CuNiF3 (R-3c, #167) | r2SCAN | magnetization M: 0.00 μ_B/atom
Hg2PBr, nanosheet | WC (remark: without LO-TO splitting) | highest optical phonon frequency at Γ: 295 cm⁻¹
Al4SbPAs2 (Pm, #6), +1.5% [001] uniaxial strain | PBEsol (remark: without LO-TO splitting) | highest optical phonon frequency at Γ: 396 cm⁻¹
MgCdGa4O8 (F-43m, #216) | PBE | theoretical E_g (direct): 2.158 eV
RbLiTa2O6 (Amm2, #38) | HSE06@PBE | theoretical energy band gap: 4.28 eV
ZnHfF6 (Fm-3m, #225), -3.6% isotropic strain within the (110) plane | PBE | cell volume per atom: 16.2 Å3/atom
Ti2Sn2S5Se3 (Pm, #6), -2.4% [100] uniaxial strain | r2SCAN+D3(BJ) | distance from tin to the furthest atom in its first coordination sphere: 2.652 angstrom | mean transverse strain ε_trans: 0.774 %
SnCdGe2Sb4 (Cm, #8) | PBEsol | ρ: 6.002 g/cc | mean nearest-neighbor separation: 2.755 angstrom | cell length a: 12.75 angstrom | unit-cell edge length b: 6.183 angstrom | lattice parameter c: 7.103 angstrom | conventional unit cell angle β: 121.4 degrees
Ag3Sb (Pmmn, #59), +2% isotropic strain within the (010) plane | PBEsol | cell length a: 4.893 angstrom | unit-cell edge length b: 5.793 angstrom | lattice parameter c: 5.356 angstrom | ρ: 9.741 g/cc | mean nearest-neighbor separation: 2.890 angstrom | minimum first-shell distance around Sb: 2.898 angstrom [experiment: Ag3Sb (Pmmn): a = 4.85, b = 5.99, c = 5.24 Å (diffraction, on the paper's own axes); unstrained Ag3Sb (dyscrasite): density = 9.7 g/cm³]
NaAgB2Se4 (I422), at 2 GPa | PBEsol | cell length a: 7.097 angstrom | lattice parameter c: 5.545 angstrom | ρ: 5.569 g/cc | mean nearest-neighbor separation: 2.246 angstrom | minimum first-shell distance around Ag: 2.772 angstrom | distance from silver to the furthest atom in its first coordination sphere: 3.027 angstrom
AlP (F-43m), on the lattice of AlAs | LDA | bulk modulus: 55 GPa [experiment: unstrained AlP (F-43m): bulk modulus = 95 GPa]
TaCl2I2 (Immm, #71), strained +6.75% in shear between [010] and [100] | rev-vdW-DF2 | theoretical energy band gap: 1.00 eV
BaPbZr2O6 (Pmm2, #25) | HSE06@PBE | theoretical energy band gap: 4.93 eV
HfRhGe (P-62m, #189) | PBE | cell volume per atom: 16.7 Å3/atom
L11 NiCu (R-3m, #166) | PBEsol (remark: doubtful) | electronic DOS in a window of about ±0.2 eV centered on the Fermi energy: 0.851 states/eV per atom
Ba2ZrTaO6 (P4/mmm, #123) | r2SCAN | cell length a: 5.872 angstrom | lattice parameter c: 4.150 angstrom | ρ: 7.459 g/cc | mean nearest-neighbor separation: 2.220 angstrom